We ran DFT (PBE) on FePtPdNi [Pmmm] (+3% biaxial strain in the (001) plane) and found that its volume is 14.0 Å³ per atom.
When Cu3Au-type Ni3Mn is calculated with DFT (PBE), the volume is 11.3 Å³ per atom. Experimentally, it has a volume of 11.60 Å³/atom (diffraction).
We ran GW (G0W0@LDA) on SnSiO4 [Cmmm] (on the lattice of GeSiO4) and found that its computed smallest direct gap is 6.572 eV.
When TaNb2TiN4 [R3m] is calculated with PET-MAD-S 1.6 (machine-learned potential), the lowest optical phonon at the zone centre (negative if imaginary) is 98.27 cm⁻¹.